Calculated properties

According to r2SCAN meta-GGA, the point defect Na<sub>Ca</sub> (site 2 of 3) in orthorhombic Sr<sub>3</sub>Ca<sub>5</sub> [Cmmm] (1 in 20) has a substitution energy of 0.20 eV.
According to r2SCAN meta-GGA, the neutral point defect V<sub>Ru</sub> (site 2 of 2) in tetragonal Sc<sub>5</sub>Ru<sub>4</sub>Ga [P4/mmm] (40-atom cell) has a mean outward shift of the defect site's first shell of neighbours of 0.018 Å and a largest shift of a host atom of 0.061 Å.
According to GGA-PBEsol, the tetragonal FeCoHfSi<sub>2</sub>(1 0 0) surface [I-4m2] (3.8 Å film) has a surface energy of 2.56 J/m2.
At the PET-OMAD-S (machine-learned potential) level, the tetragonal W<sub>2</sub>MoGe<sub>3</sub>Si<sub>3</sub>(1 1 0) surface [I4mm] (9.2 Å film) shows a surface energy of 1.90 J/m2.
At the HSE06 hybrid DFT level, triclinic Ga<sub>4</sub>B<sub>4</sub>P<sub>5</sub>TeSb<sub>2</sub> [P1] (close pair) (remark: doubtful: it includes the strain energy of another functional's geometry) shows an interaction energy of the pair (negative for attraction) of 0.167 eV.
According to HSE06 hybrid DFT, the monoclinic GaAlCl<sub>4</sub>(0 0 1) surface [P2<sub>1</sub>/c] (14.1 Å film) has a theoretical smallest direct gap of 5.337 eV.
At the HSE06 hybrid DFT level, Sr substituting for Rb (7-fold site) in Rb2LiAsO4 [P21] (1 in 8) shows a lattice constant a of 5.783 Å, a lattice constant b of 7.822 Å, a lattice constant c of 6.550 Å, a mean distance from the doped site to its 7 nearest neighbours of 2.678 Å and a change in volume per atom of -2.498 %.
At the PET-OMAD-S (machine-learned potential) level, the tetragonal Nb<sub>5</sub>W<sub>4</sub>Mo(1 1 0) surface [P4/mmm] (9.1 Å film) shows a surface energy of 2.83 J/m2.
At the GGA-PBEsol level, the neutral point defect In<sub>Sb</sub> (site 3 of 6) in monoclinic InAl<sub>2</sub>Sb<sub>3</sub> [Pm] (48-atom cell, from the pure elements) (remark: doubtful) shows a formation energy of 2.02 eV.
At the r2SCAN+D3(BJ) level, a free-standing 2D crystal of monoclinic HfZrS<sub>3</sub>Se [C2/m] (1 layer) shows an electron affinity of 5.23 eV.
According to vdW-DF-C09, monoclinic Cd<sub>2</sub>Zn<sub>4</sub>S<sub>2</sub>TeSe<sub>3</sub> [Cm] has a formation energy of -0.59 eV/atom.
According to DFT-LDA, the point defect Bi<sub>Ni</sub> in tetragonal HfNi<sub>2</sub>Si<sub>2</sub> [I4/mmm] (1 in 10) has a density of states within about 0.4 eV of the Fermi level of 0.418 states/eV per atom.
According to rVV10, the neutral point defect Te<sub>W</sub> in triclinic W<sub>2</sub>TiMoTe<sub>8</sub> [P1] (24-atom cell, from the pure elements) has a formation energy of 2.06 eV.
At the mBEEF level, orthorhombic ZnInNO [Pca2<sub>1</sub>] shows a median energy of the optical transitions of 5.403 eV.
At the SOGGA level, the neutral point defect Mg<sub>Cu</sub> in tetragonal Mg<sub>4</sub>AuCu [I422] (48-atom cell) shows a density of states within about 0.4 eV of the Fermi level of 0.351 states/eV per atom.
According to GGA-PBEsol, a (110)-oriented slab of Pd<sub>2</sub>InAl (about 9 Å thick, with Ga for the outermost Al) (remark: doubtful) has a density of states within about 0.2 eV of the Fermi level of 0.352 states/eV per atom.
According to optB86b-vdW, a neutral Hf interstitial in Hf5S6Se2Te2 [Cm] (30-atom cell, from the pure elements) (remark: doubtful: it includes the strain energy of another functional's geometry) has a formation energy of -0.87 eV.
At the GGA-PBEsol level, cubic MgTiPtPd [F-43m] shows a density of states within about 0.4 eV of the Fermi level of 0.785 states/eV per atom.
At the r2SCAN meta-GGA level, the (001) surface of AgCuAu2Sn2 [Immm] (13.5 Å film) shows a work function of 4.61 eV.
At the HSE06 hybrid DFT level, the point defect Al<sub>Zn</sub> (site 1 of 2) in β-ZnP<sub>2</sub> [P2<sub>1</sub>/c] (1 in 8) shows a theoretical widest gap near the Fermi level of 1.273 eV and a theoretical gap between filled and empty levels of 0.000 eV. As measured, undoped ZnP2 (beta, monoclinic, P21/c) has a band gap of 1.6 eV (exciton optical spectroscopy).
At the r2SCAN+D3(BJ)-ATM level, the point defect Br<sub>Se</sub> (site 3 of 7) in trigonal Ga<sub>5</sub>Al<sub>3</sub>TeSe<sub>7</sub> [P3m1] (1 in 21) (remark: doubtful: the moment doesn't fit the electron count, so bands are partly filled on this k-mesh) shows a net spin moment of the cell of 0.628 μB and a largest spin moment on one atom of 0.031 μB.
According to r2SCAN meta-GGA, the (010) surface of MoCoNi2Si5 [Imm2] (7.6 Å film) has a work function of 4.54 eV.
According to HSE06 hybrid DFT, the neutral point defect Xe<sub>i</sub> in rhombohedral Sr<sub>3</sub>Bi<sub>2</sub> [R-3c] (30-atom cell, Bi-rich) (remark: doubtful: it includes the strain energy of another functional's geometry) has a formation energy of 1.53 eV.
According to GGA-PBEsol, a (110)-oriented slab of Ru<sub>3</sub>Ir<sub>2</sub>NiAl<sub>2</sub> (about 8 Å thick (on the ordered crystal's own axes), with Ga for the outermost Al) has a density of states within about 0.2 eV of the Fermi level of 1.034 states/eV per atom.
At the GGA-PBEsol level, the tetragonal GaAl<sub>4</sub>Sb<sub>5</sub>(1 0 0) surface [I-4m2] (8.7 Å film) shows an ionization potential of 4.82 eV.
At the SevenNet-l3i5+D3(BJ) (machine-learned potential) level, the point defect Cl<sub>N</sub> in cubic InN (1 in 16) shows a substitution energy of -0.56 eV.
According to WC, HfZrCGe [P-6m2] has a density of states within about 0.4 eV of the Fermi level of 0.361 states/eV per atom.
At the r2SCAN meta-GGA level, tetragonal Cd<sub>4</sub>SeSPo<sub>2</sub> [I-4] shows an electron effective mass of 0.04 m_e.
At the GGA-PBEsol level, monoclinic Tl<sub>6</sub>Cd<sub>2</sub>BiSb [Pm] (remark: doubtful: the cell and its end members may not have kept one structure) shows an energy of mixing from Tl3CdBi and Tl3CdSb in the P21/m structure of 1.283 meV/atom.
At the r2SCAN+SOC level, trigonal BaZn<sub>2</sub>Bi<sub>2</sub> [P-3m1] shows a theoretical band gap of 0.00 eV.
According to r2SCAN meta-GGA, the neutral point defect H<sub>i</sub> in tetragonal RuIrO<sub>4</sub> [I4<sub>1</sub>md] (24-atom cell) has a largest shift of a host atom of 0.279 Å.
According to GGA-PBEsol, the monoclinic Ni<sub>3</sub>Si<sub>4</sub>(0 0 1) surface [C2/m] (9.0 Å film) has a density of states within about 0.2 eV of the Fermi level of 0.287 states/eV per atom.